{"compound": "InTe", "space_group": "P63/mmc", "method": "PBE+D3(BJ)", "cell parameter a [Å]": 4.310, "c lattice constant [Å]": 17.54, "density ρ [g/cm³]": 5.707, "nearest-neighbor distance averaged over all atoms [Å]": 2.822, "minimum first-shell distance around In [Å]": 2.786, "largest In–ligand distance in the first coordination shell [Å]": 2.859, "experiment": "InTe (I4/mcm): density 6.29 g/cm³ (298 K)"}
{"compound": "AgInAu2Sn", "space_group": "P3m1", "system": "at 4 GPa", "method": "DFT-PBE", "cell parameter a [Å]": 4.564, "c lattice constant [Å]": 5.938, "density ρ [g/cm³]": 11.40, "nearest-neighbor distance averaged over all atoms [Å]": 2.763, "minimum first-shell distance around Au [Å]": 2.733, "largest Au–ligand distance in the first coordination shell [Å]": 3.365}
{"compound": "Ge4SnC3", "space_group": "P3m1", "system": "+1% biaxial strain in the (0001) plane", "method": "DFT-PBE", "cell parameter a [Å]": 3.549, "c lattice constant [Å]": 12.08, "density ρ [g/cm³]": 5.612, "nearest-neighbor distance averaged over all atoms [Å]": 2.005, "minimum first-shell distance around Sn [Å]": 2.197, "largest Sn–ligand distance in the first coordination shell [Å]": 2.197}
{"compound": "Ga3AlAs3Sb", "space_group": "Cm", "method": "DFT-r2SCAN", "cell parameter a [Å]": 13.58, "unit-cell edge length b [Å]": 4.094, "c lattice constant [Å]": 7.091, "density ρ [g/cm³]": 4.984, "nearest-neighbor distance averaged over all atoms [Å]": 2.475, "∠(a, c) of the conventional cell [degrees]": 100.0}
{"compound": "CuSiSb2", "space_group": "P4/mmm", "method": "DFT-PBEsol", "cell parameter a [Å]": 3.266, "c lattice constant [Å]": 7.304, "density ρ [g/cm³]": 7.142, "nearest-neighbor distance averaged over all atoms [Å]": 2.915}
{"compound": "SiC", "space_group": "Cm", "method": "DFT-PBEsol", "cell parameter a [Å]": 10.83, "unit-cell edge length b [Å]": 2.903, "c lattice constant [Å]": 5.605, "density ρ [g/cm³]": 3.078, "nearest-neighbor distance averaged over all atoms [Å]": 1.722, "∠(a, c) of the conventional cell [degrees]": 100.8, "experiment": "SiC (4H, P63mc): density 3.21 g/cm³"}
{"compound": "Ga3Nb3N8", "space_group": "Pm", "method": "DFT-PBE", "cell parameter a [Å]": 8.183, "unit-cell edge length b [Å]": 3.347, "c lattice constant [Å]": 8.242, "density ρ [g/cm³]": 4.963, "nearest-neighbor distance averaged over all atoms [Å]": 1.938, "∠(a, c) of the conventional cell [degrees]": 117.2}
{"compound": "Na2Mn2CS", "space_group": "P4mm", "method": "DFT-PBEsol", "cell parameter a [Å]": 3.522, "c lattice constant [Å]": 8.615, "density ρ [g/cm³]": 3.107, "nearest-neighbor distance averaged over all atoms [Å]": 2.318}
{"compound": "Cs4GaNbBr12", "space_group": "R-3m", "system": "+1% uniaxial strain along [1-100]", "method": "DFT-PBE", "cell parameter a [Å]": 7.978, "density ρ [g/cm³]": 3.863, "nearest-neighbor distance averaged over all atoms [Å]": 2.808, "minimum first-shell distance around Ga [Å]": 2.596, "largest Ga–ligand distance in the first coordination shell [Å]": 2.604, "mean lateral strain ε_lat [%]": -0.280}
{"compound": "Ta6Ni6C", "space_group": "Fd-3m", "method": "DFT-PBE", "cell parameter a [Å]": 11.19}
{"compound": "Cd3SeTe2", "space_group": "I-4m2", "system": "+1.6% biaxial strain in the (001) plane", "method": "DFT-PBEsol", "cell parameter a [Å]": 4.579, "c lattice constant [Å]": 18.55, "density ρ [g/cm³]": 5.733, "nearest-neighbor distance averaged over all atoms [Å]": 2.743, "minimum first-shell distance around Se [Å]": 2.681, "largest Se–ligand distance in the first coordination shell [Å]": 2.681}
{"compound": "γ-GeTe", "method": "r²SCAN+rVV10", "cell parameter a [Å]": 12.01, "unit-cell edge length b [Å]": 4.186, "c lattice constant [Å]": 4.278, "density ρ [g/cm³]": 6.185, "nearest-neighbor distance averaged over all atoms [Å]": 2.843, "minimum first-shell distance around Te [Å]": 2.843, "experiment": "GeTe (R3m): density 6.14 g/cm³"}
{"compound": "In2ScGa2AlN6", "space_group": "Cm", "system": "-0.5% uniaxial strain along [001]", "method": "DFT-PBEsol", "cell parameter a [Å]": 12.21, "unit-cell edge length b [Å]": 3.338, "c lattice constant [Å]": 7.862, "density ρ [g/cm³]": 5.620, "nearest-neighbor distance averaged over all atoms [Å]": 1.973, "minimum first-shell distance around N [Å]": 1.881}
{"compound": "ZrMoN2", "space_group": "P-6m2", "system": "-1% biaxial strain in the (0001) plane", "method": "DFT-PBEsol", "cell parameter a [Å]": 2.949, "c lattice constant [Å]": 5.640, "density ρ [g/cm³]": 8.413, "nearest-neighbor distance averaged over all atoms [Å]": 2.170, "minimum first-shell distance around Zr [Å]": 2.299, "largest Zr–ligand distance in the first coordination shell [Å]": 2.299}
{"compound": "Co2B", "space_group": "I4/mcm", "system": "+3% biaxial strain in the (001) plane", "method": "DFT (LDA)", "cell parameter a [Å]": 5.016, "c lattice constant [Å]": 3.986, "density ρ [g/cm³]": 8.522, "nearest-neighbor distance averaged over all atoms [Å]": 2.082, "minimum first-shell distance around Co [Å]": 2.127, "largest Co–ligand distance in the first coordination shell [Å]": 2.658, "experiment": "unstrained Co2B (I4/mcm): density 8100 kg/m³; unstrained Co2B (tetragonal CuAl2-type, I4/mcm): a = 5.02, c = 4.22 Å"}
{"compound": "Hf2Sn2S3Se5", "system": "sheet", "method": "DFT-PBEsol", "cell parameter a [Å]": 3.708, "unit-cell edge length b [Å]": 12.87, "nearest-neighbor distance averaged over all atoms [Å]": 2.596, "vertical distance between the top and bottom atoms [Å]": 3.476}